Computed values

When K₂LiLuF₆ (space group Fm-3m) is calculated with r2SCAN0, the net magnetization is 0.0 μ_B/atom.
We ran r2SCAN+U on NiCoF₆ (space group P2₁/c) and found that its E_f is -2.0 eV/atom.
We ran DFT-r2SCAN on Sc₃NiPt₂Sn₃ (space group P-62m) and found that its net magnetization is 0.0 μ_B/atom.
We ran r2SCAN+rVV10 on ScI₃ (space group R-3) and found that its calculated difference between the minimum direct gap and the fundamental band gap of the freestanding monolayer is 0.17 eV, its ionisation energy of a free-standing layer is 6.52 eV, its ΔE_vac across an isolated layer is 0.00 eV, its calculated Eg(monolayer) − Eg(bulk) is 0.14 eV and its areal magnetization of an isolated monolayer is 0 μB per nm².
When LiNi2F5 (space group P-1) is calculated with DFT-PBE, the ρ is 4.16 g/cm³, the E_hull (compound itself excluded from the hull) is 23 meV/atom and the atomization energy per atom is 4.11 eV/atom.
We ran DFT-r2SCAN on CuAlSe2 (space group P-42c) and found that its volume per atom is 22 Å³ per atom. Experiment gives CuAlSe2 (I-42d) a volume of 21.54 Å³/atom (diffraction).
We ran DFT-r2SCAN on TaVCoB₅ (space group Amm2) and found that its E_f is -0.6 eV/atom.
When FeBe (space group P6₃/mmc) is calculated with DFT-PBE, the net magnetization is 0.8 μ_B/atom.
We ran DFT-r2SCAN on calcite-type FeBO3 (space group R-3c) and found that its bulk modulus K is 193 GPa. In the lab, it shows a bulk modulus of 200.1 GPa (rhombohedral calcite-type, low-pressure high-spin, single crystal, 298 K, single-crystal XRD).
When RbFeMo₂O₈ (space group P-3m1) is calculated with r2SCAN+U (remark: the magnetic order is undecided), the net magnetization is 0.0 μ_B/atom.
When Zr₂Hg₃Cd₃ (space group R-3m) is calculated with DFT-r2SCAN, the net magnetization is 0.0 μ_B/atom.
We ran DFT-r2SCAN on CaCu5-type YCo₅ and found that its net magnetization is 1.3 μ_B/atom. Experiment gives YCo5 (P6/mmm) a saturation moment per atom of 1.388 μB.
When AgCuS (space group P2₁/m) is calculated with DFT-r2SCAN, the volume per atom is 17 Å³ per atom. When AgCuS (Pmc21) is measured, the volume is 17.58 Å³/atom (13 K, diffraction).
When MnCr₂Se₄ (space group Fd-3m) is calculated with DFT-HSE06, the calculated energy band gap is 1.1 eV.
We ran DFT-r2SCAN on TlW₆Br₉Cl₄ (space group Imm2) and found that its r2SCAN-calculated ε_inf is 4.47.
We ran PBEsol+DMFT at 600 K with a fixed double counting, paramagnetic on Ti₅VIr₂ (space group P-4m2) (double counting: fixed, kelvin: 600) and found that its Eg (DMFT, paramagnetic) is 0.0 eV, its correlation-induced mass enhancement calculated with DMFT is 1.2, its DMFT-calculated electronic heat capacity coefficient per f.u. is 29.4 mJ/(mol K²), its largest PM-state long-lived site magnetic moment along one axis calculated with DMFT is 0.4 Bohr magnetons and its largest instantaneous local magnetic moment along one axis from DMFT is 1.95 Bohr magnetons.
We ran DFT-r2SCAN on BaRh₃Pb₆ (space group Cmcm) and found that its volume per atom is 26 Å³ per atom.
We ran DFT-r2SCAN on Heusler MgPd₂In and found that its net magnetization is 0.0 μ_B/atom.
When Ba₃GeSi₂O₉ (space group P1) is calculated with DFT-r2SCAN, the volume per atom is 17 Å³ per atom.
When Ni8Zn5Sn3 (space group Pm-3m) is calculated with DFT-r2SCAN, the volume per atom is 13 Å³ per atom.
We ran DFT-r2SCAN on BaTa2O6 (space group P-31m) and found that its r2SCAN-calculated ε_inf is 3.70.
When ZnWO₃(TeO₃) (space group P3) is calculated with DFT-r2SCAN, the net magnetization is 0.0 μ_B/atom.
When Na₂ZrS₃ (space group C2/m) is calculated with rev-vdW-DF2, the volume per atom is 21 Å³ per atom.
When NaLiMn₂Cl₆ (space group P2₁2₁2) is calculated with DFT-r2SCAN, the E_f is -1.7 eV/atom.